DFT results

[hybrid DFT (HSE06)] BaSrCuAg (F-43m): computed band gap = 0.00 eV
[TM] Sc3In2GaN6 (P3m1): computed band gap = 1.24 eV
[DFT (r2SCAN)] Ba2Li3Al (Cm), on the lattice of Ba2Zn3Al: computed band gap = 0.00 eV
[hybrid DFT (HSE06)] ordered Al0.5Ga0.5N (Pmc2_1): computed band gap = 4.39 eV
[DFT (LDA)] NbTi3Si2Ge2 (Pmmm): computed band gap = 0.00 eV
[hybrid DFT (HSE06)] ScHOSe (P2_1/m): computed band gap = 2.32 eV
[DFT (LDA)] ScPtLi2 (P4/mmm), at 10 GPa: computed band gap = 0.00 eV
[DFT (LDA)] ordered Cd0.625Hg0.375S (P3m1) (remark: doubtful: the gap is so narrow that the bands may be crossed or inverted): computed band gap = 0.14 eV
[hybrid DFT (HSE06)] Sc3AlO (Pmmm): computed band gap = 0.00 eV
[hybrid DFT (HSE06)] lithium astatide (LiAt) (F-43m): computed band gap = 4.07 eV
[SG4] CaPdAl6 (P4/mmm), -1.6% biaxial strain in the (001) plane: computed band gap = 0.00 eV
[hybrid DFT (HSE06)] InAl2NSb2 (Cm), on the lattice of InGa2NSb2: computed band gap = 0.00 eV
[HSE06+D3(BJ)] Ga4TeS3 (P3m1), -2.25% biaxial strain in the (0001) plane, other dimensions held: computed band gap = 0.49 eV
[HISS] Zn6S3Se2Te (P3m1): computed band gap = 1.66 eV
[hybrid DFT (HSE06)] In2Al2N3As (Pm), -3% biaxial strain in the (001) plane: computed band gap = 0.00 eV
[hybrid DFT (HSE06)] OsPd5 (Cmmm): computed band gap = 0.00 eV
[optB86b-vdW] Mg2AgInSe4 (I-42m), +0.75% biaxial strain in the (100) plane: computed band gap = 1.10 eV
[TASK] Ca3PBr3 (Pm-3m), -1% uniaxial strain along [001]: computed band gap = 2.80 eV
[TM] GaSiP (R3m): computed band gap = 1.01 eV
[HSEsol] cadmium aluminate (CdAl2O4) (P-42m): computed band gap = 4.01 eV
[optPBE-vdW] Tl2SBr6 (Fm-3m): computed band gap = 1.10 eV
[r2SCAN-L] LaNbAl4 (F-43m): computed band gap = 0.00 eV
[DFT (LDA)] TiSnTe4 (P3m1): computed band gap = 0.00 eV
[HISS] Ga3AlBN5 (R3m): computed band gap = 4.67 eV
[AM05] Ti2MnB2 (Cmmm): computed band gap = 0.00 eV
[DD-RSH-CAM] Ca2AuO2Br (R-3m): computed band gap = 5.02 eV
[DD-RSH-CAM] AlB4N5 (I-4), at 6 GPa: computed band gap = 6.15 eV
[OFR2] Au2InSnBiSb (P-4m2): computed band gap = 0.00 eV
[DFT (r2SCAN)] strontium hexafluorogermanate (SrGeF6) (Fm-3m), -2.4% biaxial strain in the (111) plane: computed band gap = 7.32 eV
[hybrid DFT (HSE06)] cuprite (cuprous oxide), at 4 GPa: computed band gap = 2.06 eV [measured: Cu2O (cuprite, Pn-3m) at ambient pressure: band gap = 2.17 eV (single crystal, 1.2 K, optical absorption)]
[hybrid DFT (HSE06)] SnPb2SiO8 (Immm): computed band gap = 1.40 eV
[DD-r2SCANH] Sc2InGaN4 (P3m1), +0.8% uniaxial strain along [0001]: computed band gap = 2.63 eV